Simulation summary

1. In1 Li1 Ni1 Rh1 (space group F-43m, No. 216): MS-B86bl DOS near EF (about ±0.2 eV) 0.407 states/eV per atom, Fermi-surface average of vF 5.332 10⁵ m/s
2. rhombohedral LaAlO3 (space group R-3c), +0.75% shear strain between [1-100] and [11-20]: DFT (PBEsol) (remark: doubtful: the cell may not be fully relaxed) calculated Eg (direct) 3.880 eV [experimental value: unstrained LaAlO3 (R-3c): band gap 5.6 eV (single crystal, optical measurement)]
3. Al2 N1 P1 (space group Pmn2_1, No. 31): r2SCAN-L electron band mass 0.28 m_e
4. tetragonal SRO (space group I4/mcm, No. 140), +2% uniaxial strain along [001]: DFT (r2SCAN) magnetic moment 0.40 μB/atom [experimental value: unstrained SrRuO3 (orthorhombic perovskite, Pnma): saturation moment per atom 0.28 μB]
5. Al1 N5 Sc2 Y2 (space group R-3m, No. 166): DFT (r2SCAN) orientationally averaged effective hole mass (harmonic average) 0.415 m_e
6. lanthanum sulfide (space group P-3m1, No. 164): r2SCAN+D3(BJ) volume 26.4 Å³ per atom [experimental value: La2S3 (Pnma): volume 25.78 Å³/atom (diffraction)]
7. Al5 In1 N6 (space group P31m, No. 157): DFT (r2SCAN) ρ_calc 4.145 g/cm³, nearest-neighbor distance averaged over all atoms 1.905 angstrom, lattice constant a 5.500 angstrom, lattice constant c 5.103 angstrom, mean distance between the indium site and the 4 closest atoms 2.142 angstrom
8. Cd2 Mg2 Te5 Zn1 (space group R3m, No. 160), +2.25% shear strain between [0001] and [1-100]: DFT (PBEsol) strain energy per atom 0.599 meV/atom, tangential stress 0.261 GPa
9. Hf1 Mo1 Ta2 (space group P4/mmm, No. 123): WC ΔEf -0.03 eV/atom
10. Mg2 Pd2 Sn1 (space group Immm, No. 71): hybrid DFT (HSE06) calculated bandgap energy 0.00 eV
11. CsBrF6 (space group R-3m): SG4 (remark: without LO-TO splitting) highest-frequency Γ mode without LO–TO splitting 548 1/cm [experimental value: CsBrF6 (R-3): highest zone-centre phonon 562 cm⁻¹ (powder, Raman)]
12. anti-NiAs-type niobium nitride, +1.5% uniaxial strain along [1-100]: DFT (r2SCAN) lattice constant a 3.000 angstrom, lattice constant c 5.567 angstrom, ρ_calc 8.265 g/cm³, nearest-neighbor distance averaged over all atoms 2.211 angstrom, distance from nitrogen to the closest atom in its first coordination shell 2.211 angstrom, distance from N to its farthest first-shell neighbor 2.225 angstrom [experimental value: unstrained NbN (NaCl type, Fm-3m): density 8.4 g/cm³; unstrained NbN (δ (NbN II), hexagonal, P63/mmc): a = 2.968, c = 5.535 Å (X-ray powder diffraction)]
13. C1 In1 Ir1 Ni2 (space group P4/mmm, No. 123): DFT (LDA) DOS near EF (about ±0.4 eV) 0.505 states/eV per atom
14. Bi1 Br3 Cl3 Li2 Rb1 (space group P1, No. 1), +0.5% biaxial strain in the (100) plane: r2SCAN+D3(BJ) mean electronic dielectric constant ε∞ 2.914, directionally averaged long-wavelength refractive index 1.707
15. CdZnIn4O8 (space group R3m): DFT (PBEsol) min. optical phonon freq. at Γ (imag. as negative) 77.47 1/cm, average κL at 300 K 8.268 W/mK, lattice thermal conductivity perpendicular to the c axis at 300 K 8.841 W/mK, phonon thermal conductivity along the c-axis at 300 K 7.124 W/mK, average κL at 300 K (isotopically pure) 8.303 W/mK
16. BaSrSi (space group Pnma): DFT (LDA) ΔEf -0.40 eV/atom
17. Al3 W4 (space group I4/mmm, No. 139): PET-OMat-S (machine-learned potential) second-order elastic constant C44 113.8 GPa, Hill-averaged Poisson ratio 0.299, longitudinal sound velocity vl (polycrystalline) 5.056 km/s, shear sound speed (polycrystalline) 2.709 km/s, θD^el 359.8 K
18. praseodymium aluminate (space group R-3c, No. 167): DFT (PBEsol) DOS near EF (about ±0.4 eV) 1.141 states/eV per atom, spin polarization near EF 100 %, largest local spin magnetic moment μ_spin 1.893 μB
19. Ag4 Ca1 Sb2 (space group R-3m, No. 166): DFT (PBEsol) DOS near EF (about ±0.2 eV) 0.173 states/eV per atom, Voigt–Reuss–Hill shear modulus 16.66 GPa, Young's modulus (Voigt–Reuss–Hill average) 46.05 GPa, second-order elastic constant C11 130.7 GPa, second-order elastic constant C12 61.47 GPa, second-order elastic constant C13 36.55 GPa
20. Al1 Ga1 S2 Se1 (space group Cm, No. 8), +1% biaxial strain in the (100) plane: DFT (r2SCAN) ε(0) 8.4
21. TaTiVN3 (space group P-6): DFT (PBEsol) min. optical phonon freq. at Γ (imag. as negative) 199.1 1/cm, phonon resistivity ρph perpendicular to c at T = 300 K 32.26 μΩ·cm, phonon-limited resistivity along the c axis at 300 K 19.39 μΩ·cm, electron-phonon coupling constant λ 0.275, mean free path le of conduction electrons at 300 K 8.730 nm
22. calcium ferrate(VI) (space group I-4, No. 82), on the lattice of CaRuO4: SevenNet-0 (machine-learned potential) min. optical phonon freq. at Γ (imag. as negative) 73.09 1/cm
23. β-aluminum titanate, -1.2% uniaxial strain along [010]: r2SCAN+D3(BJ)-ATM mean electronic dielectric constant ε∞ 3.849, directionally averaged long-wavelength refractive index 1.962 [experimental value: unstrained Al2TiO5 (Cmcm): refractive index 2.025 (at 589 nm, least principal value)]
24. pyrite-type SiN2, -2% uniaxial strain along [111]: DFT (r2SCAN) ε(0) 10.4
25. N3 Ta2 Ti1 (space group P6_3/mmc, No. 194): DFT (PBEsol) calculated bandgap energy 0.00 eV
26. Ba3 Sr1 (space group Cmmm, No. 65): hybrid DFT (HSE06) min. optical phonon freq. at Γ (imag. as negative) 16.88 1/cm
27. Ti5NbCN5 (space group P3m1): DFT (LDA) (remark: doubtful: it includes the strain energy of another functional's geometry) ΔEf -1.82 eV/atom
28. Ag1 Cu1 Mg1 Se4 Si1 (space group I-4, No. 82): BEEF-vdW orientationally averaged effective hole mass (harmonic average) 0.338 m_e, maximum zone-centre vibrational frequency of the computational cell 384.8 1/cm, formation energy referenced to the I-42m phases of MgCu2SiSe4 and MgAg2SiSe4 5.066 meV/atom
29. RbO2Cl (space group Cmcm), +1% biaxial strain in the (001) plane, other dimensions held: DFT (PBEsol) (remark: without LO-TO splitting) highest-frequency Γ mode without LO–TO splitting 822 1/cm
30. Ag1 Co2 Ti2 (space group Immm, No. 71): DFT (PBEsol) bulk elastic modulus 161 GPa
31. Mo3 Nb1 Ta2 (space group P4/mmm, No. 123): r2SCAN-L volume 16.8 Å³ per atom
32. Ga1 Nb1 Zn2 (space group P4/mmm, No. 123): DFT (PBEsol) min. optical phonon freq. at Γ (imag. as negative) 149.9 1/cm